Calculated properties

According to r²SCANh, lanthanum scandium oxide (La4Sc2O9) in P3m1, no. 156 (constrained to the La4Y2O9 lattice) has a calculated smallest direct gap of 4.423 eV.

According to LDA, ordered KTe0.5S1.5 in Cc, no. 9 has a volume of 27.9 Å³ per atom. In the lab, KTe0.5S1.5 (P21/c) shows a volume of 31.75 Å³/atom (293 K, diffraction).

At the PET-OMat-S+D3(BJ) (machine-learned potential) level, SrSiN2 in I-42d, no. 122 shows a formation energy of -1.34 eV per atom.

At the HSE level, tin niobium oxide (SnNb2O6) in C2/c, no. 15 ([100] axis strained uniaxially by -3.6%) shows a calculated smallest direct gap of 2.580 eV.

According to MS1, the Cu-Sn compound Cu2Sn in P4/nmm, no. 129 has a density of states within about 0.2 eV of the Fermi level of 0.304 states/eV per atom.

According to r²SCAN, tantalum titanium carbide (Ta3TiC2) in P-3m1, no. 164 has a density of 12.50 g/cm³, a mean distance to the nearest neighbour of 2.174 Å, a lattice constant a of 6.189 Å, a lattice constant c of 4.923 Å, a mean distance from Ti to its 3 nearest neighbours of 2.175 Å and a mean distance from Ta to its 3 nearest neighbours of 2.177 Å.

At the GGA-PBEsol level, Ta4Cu3 in P6/mmm shows a bulk modulus of 204 GPa.

According to HSE12s, Cd3BiClI2 in Pm, no. 6 has a lowest optical phonon at the zone centre (negative if imaginary) of 21.16 cm⁻¹.

According to DD-RSH-CAM+SOC, ordered ZnGePSb0.5As0.5 in P1, no. 1 (+2.4% isotropic strain within the (001) plane) has a calculated band gap of 0.88 eV.

According to HSE, the Ta-Rh-Al compound TaRh2Al in Fm-3m, no. 225 has a calculated band gap of 0.00 eV.

At the LDA level, platinum palladium nickel silicide (PtPdNi2Si2) in P3m1, no. 156 shows a density of states within about 0.2 eV of the Fermi level of 0.374 states/eV per atom.

At the TM level, SiSn in I213 shows a volume of 22.1 Å³ per atom.

At the LDA level, the Zn-Ag compound Zn5Ag in P4/mmm, no. 123 (constrained to the Au5Ag lattice) shows a density of states within about 0.2 eV of the Fermi level of 0.345 states/eV per atom.

According to r²SCAN+D3(BJ)-ATM, Ca6SeTe2S3 in C2, no. 5 has a hole mass (harmonic mean over directions) of 0.428 m_e and an energy of mixing from Ca6SeTe5 and Ca6SeS5 in the C2/m structure of 48.83 meV/atom.

According to GGA-PBEsol, CdTiO3 in Pnma has a density of 6.361 g/cm³, a mean distance to the nearest neighbour of 2.017 Å, a lattice constant a of 5.409 Å, a lattice constant b of 7.605 Å, a lattice constant c of 5.287 Å and a mean distance from the Cd site to its 8 nearest neighbours of 2.455 Å. In the lab, it shows a density of 6.5 g/cm³ (orthorhombic, 298 K) and a = 5.422, b = 7.62, c = 5.307 Å (295 K, neutron powder diffraction, on the paper's own axes).

According to PET-OMAD-S (machine-learned potential), Ge2N2O in Cmc2_1, no. 36 has a bulk modulus of 76 GPa.

At the HISS level, ordered Hg0.4Mg0.6S0.6Te0.4 in R3m, no. 160 shows an electron effective mass of 0.17 electron masses.

At the GGA-PBEsol level, Y3SeS2F3 in R32, no. 155 shows a mean electronic relative permittivity of 6.216, a long-wavelength refractive index (mean over directions) of 2.493 and a birefringence (extraordinary less ordinary index) of 0.026.

According to r²SCAN, hafnium tantalum germanide (HfTaGe) in Ima2, no. 46 has a density of 13.41 g/cm³, a mean distance to the nearest neighbour of 2.698 Å, a lattice constant a of 5.254 Å, a lattice constant b of 6.390 Å, a lattice constant c of 6.372 Å and a mean distance from the Ge site to its 10 nearest neighbours of 2.718 Å.

According to r²SCAN, tantalum molybdenum carbide (TaMo2C) in P6_3/mmc, no. 194 has a density of states within about 0.2 eV of the Fermi level of 0.698 states/eV per atom.

At the PET-MAD-S 1.6 (machine-learned potential) level, Hf4Al2CB in P-3m1, no. 164 shows a lowest optical phonon at the zone centre (negative if imaginary) of 50.81 cm⁻¹.

At the HISS level, InGeS3 in C2/m, no. 12 (ε_biax = -3% in the (001) plane, all other strains zero) shows a calculated band gap of 2.10 eV.

According to r²SCAN+rVV10, AgBSe2 in I-42d, no. 122 (remark: doubtful) has a hole mass (harmonic mean over directions) of 0.375 m_e.

According to TASK, anduoite (RuAs2) ([001] axis strained uniaxially by +2%) has a calculated band gap of 0.59 eV. Experiment gives unstrained RuAs2 (Pnnm) a band gap of 0.8 eV (powder, 300 K, optical reflectance).